Simulation summary

Q: What does GGA-PBE give for In substituting for V in MnB2VO6 (R-3) (1 in 4)?
A: The a-axis length is 4.695 Å, the lattice parameter c is 14.95 Å, the avg. dopant–NN distance (6 neighbors) is 2.172 Å and the volumetric strain based on volume per atom is 2.130 %.

Q: What does PBE+D3(BJ) give for MoW2TaS8 (P-6m2, hexagonal)?
A: The a-axis length is 3.190 Å and the lattice parameter c is 24.09 Å.

Q: What does GGA-PBE give for FeB-type NiY (Pnma, orthorhombic)?
A: The a-axis length is 7.171 Å, the b is 4.117 Å, the lattice parameter c is 5.499 Å, the ρ is 6.038 g/cm³, the nearest-neighbor distance averaged over all atoms is 2.700 Å and the minimum interatomic distance is 2.514 Å.
When it is measured, a = 7.156, b = 4.124, c = 5.515 Å (diffraction, on the paper's own axes).

Q: What does GGA-PBEsol give for S substituting for N in HfZrCN (R3m) (1 in 7)?
A: The a-axis length is 3.269 Å, the lattice parameter c is 16.11 Å, the avg. dopant–NN distance (6 neighbors) is 2.462 Å and the volumetric strain based on volume per atom is 3.182 %.

Q: What does GGA-PBEsol give for HZO (Pc, monoclinic)?
A: The a-axis length is 5.048 Å, the b is 5.026 Å, the lattice parameter c is 5.231 Å, the ρ is 8.351 g/cm³, the nearest-neighbor distance averaged over all atoms is 2.060 Å and the β (conventional cell) is 90.19 deg.

Q: What does r²SCAN give for tantalum (Im-3m, cubic)?
A: The a-axis length is 3.308 Å, the ρ is 16.60 g/cm³, the nearest-neighbor distance averaged over all atoms is 2.865 Å and the minimum interatomic distance is 2.865 Å.
Measurements on Ta (Im-3m) find a = 3.29 Å (bcc, 298 K) and a density of 16600 kg/m³ (at STP).

Task: estimate the GGA-PBEsol result for ZnMgSe2 (P3m1, trigonal).
Answer: a-axis length 4.086 Å and lattice parameter c 6.711 Å

Q: What does GGA-PBEsol give for BaNCSCl (P2_1/m, monoclinic)?
A: The a-axis length is 5.824 Å, the b is 4.590 Å, the lattice parameter c is 8.580 Å, the ρ is 3.385 g/cm³, the nearest-neighbor distance averaged over all atoms is 1.993 Å and the β (conventional cell) is 99.07 deg.
Experiment gives BaNCSCl (P21/m) a = 5.886, b = 4.658, c = 8.644 Å (single crystal, single-crystal X-ray diffraction, on the paper's own axes).

Q: What does GGA-PBEsol give for Hg2La (P6/mmm, hexagonal)?
A: The a-axis length is 5.009 Å and the lattice parameter c is 3.481 Å.
Experimentally, Hg2La (P6/mmm) has a = 4.958, c = 3.64 Å (AlB2 type).

Q: What does GGA-PBEsol give for TiGe2O6 (C2, monoclinic)?
A: The a-axis length is 9.524 Å, the b is 4.985 Å, the lattice parameter c is 5.780 Å, the ρ is 3.500 g/cm³, the nearest-neighbor distance averaged over all atoms is 1.754 Å and the β (conventional cell) is 91.48 deg.

Task: estimate the r²SCAN result for Nb2ZrCN2 (Immm, orthorhombic).
Answer: a-axis length 3.195 Å, b 4.518 Å, lattice parameter c 9.503 Å, ρ 7.675 g/cm³, nearest-neighbor distance averaged over all atoms 2.213 Å and minimum interatomic distance 2.164 Å

Q: What does LDA give for O_C in Hf4C3N (Pm-3m, cubic) (1 of 12 replaced)?
A: The a-axis length is 4.545 Å, the avg. dopant–NN distance (6 neighbors) is 2.329 Å and the volumetric strain based on volume per atom is -0.349 %.